Computed values

formula; symmetry; case; theory; remark; result; experiment
alpha-quartz BeF₂; P3₁21, trigonal; -; PBE0@PBE; -; computed lowest direct bandgap 11.78 eV; -
anatase-type ZrO2; I41/amd; (110) surface, 8.5 Å film; revPBE; -; electron affinity (EA) 2.8 eV; ZrO2 (phase not stated): electron affinity = 2.07 eV
MgCd₂Zn₃O₆; R3, rhombohedral; -; GGA-PBEsol; -; cell volume per atom 13 Å³ per atom; -
YScN₂; C2/m, monoclinic; (010) surface, d_slab = 8.3 Å; GGA-PBE; -; "mean nearest-neighbour distance 2.193 angstrom; geometric slab thickness excluding atomic radii 6.653 angstrom; smallest interatomic separation 2.057 angstrom"; -
ordered W₀.₅Mo₀.₅S₁.₇₅Se₀.₂₅; Pm, monoclinic; neutral antisite selenium on the sulfur sublattice (site 6 of 7), supercell of 24 atoms; GGA-PBE; -; "computed widest gap in the density of states around E_F 0.803 eV; computed highest occupied to lowest unoccupied eigenvalue gap 0.803 eV"; -
ZrTiO4; I-4m2; (100) surface, 3.9 Å film; GGA-PBE; -; computed lowest direct bandgap 3.876 eV; bulk ZrTiO4 (alloy, Pbcn): band gap = 3.65 eV (diffuse reflectance at room temperature)
YSc2AlN4; R3m; (11-20) surface, 6.4 Å film; GGA-PBE; -; "mean nearest-neighbour distance 2.017 angstrom; geometric slab thickness excluding atomic radii 5.323 angstrom; smallest interatomic separation 1.844 angstrom"; -
rock-salt HfN; Fm3̄m, cubic; tin substitutional on hafnium, 12.5% Sn substitution; GGA-PBEsol; -; "a-axis lattice constant 4.558 angstrom; mean dopant-site bond length (CN = 6) 2.383 angstrom; volume change per atom 4.608 %"; -
GaSe; -; neutral antisite gallium on the selenium sublattice in a sheet, in the gallium-rich limit, using a cell of 36 atoms; GGA-PBEsol; -; formation energy E_f 2.0 eV; -
alpha-PbO2-type GeO₂; Pbcn, orthorhombic; -; GGA-PBEsol; -; E_form -1.7 eV/atom; GeO2 (amorphous): formation enthalpy = -1.8635 eV/atom (298 K)
Ga₂Cu; Fm3̄m, cubic; -; rSCAN; doubtful: it includes the strain energy of another functional's geometry; E_form -0.1 eV/atom; -
MoGeSi; I4mm, tetragonal; -; GGA-PBEsol; -; "density of states N(E) averaged over approximately E_F ± 0.2 eV 0.126 states/eV per atom; shear modulus (VRH average) 167.6 GPa; VRH Young's modulus 392.5 GPa; C11 378.1 GPa; C12 113.7 GPa; C13 93.66 GPa"; -
gray As; -; (112̄0) surface, d_slab = 9.5 Å; GGA-PBE; -; surface energy per unit area 0.6 J/m²; -
rhombohedral Sb₂Se₃; R3̄m, rhombohedral; 2D form, number of layers: 2; LDA; -; electron affinity (EA) 5.1 eV; Sb2Se3 (Pnma): electron affinity = 4.15 eV
Si₆GeC₅; C2, monoclinic; -; PET-OMat-S (machine-learned potential); -; energy relative to the composition-weighted average of SiGe and SiC in their Imm2 forms 60.46 meV atom⁻¹; -
ordered Sn₀.₅Ge₀.₅O; P4mm, tetragonal; -; LDA; -; cell volume per atom 15 Å³ per atom; -
CuGaAl; F4̄3m, cubic; (110) surface, d_slab = 10.1 Å; LDA; -; work function 4.8 eV; -
WTiIr2O8; Immm; neutral H interstitial, 24-atom cell; GGA-PBE; -; density of states N(E) averaged over approximately E_F ± 0.4 eV 0.279 states/eV per atom; -
ordered W₀.₅Mo₀.₅S₂; P6̄m2, hexagonal; indium substitutional on tungsten, 1 out of 4; PET-MAD-S 1.6+D3(BJ) (machine-learned potential); -; energy of substitution 4.2 eV; -
AuGa; -; (001)-oriented film, roughly 10 Å in thickness, outermost Ga sites occupied by Al; GGA-PBE; -; work function 4.2 eV; -
SnSi₅Ge₅C; Pm, monoclinic; neutral antisite carbon on the germanium sublattice (site 1 of 5), 24-atom cell, μ_i = μ_i(pure element); r²SCAN; doubtful: it includes the strain energy of another functional's geometry; formation energy E_f 2.1 eV; -
cubic SrTiO₃; -; lanthanum substitutional on strontium, 25% La substitution; LDA; doubtful; "M_tot per cell 0.000 Bohr magnetons; maximum atom-resolved spin moment 0.000 Bohr magnetons"; -
Ni₃Te₂; P2₁/m, monoclinic; (010) surface, d_slab = 5.7 Å; LDA; -; density of states N(E) averaged over approximately E_F ± 0.2 eV 0.967 states/eV per atom; -
Ga₂NAs; P3m1, trigonal; (112̄0) surface, d_slab = 5.4 Å; MACE-MPA-0 (machine-learned potential); -; surface energy per unit area 0.4 J/m²; -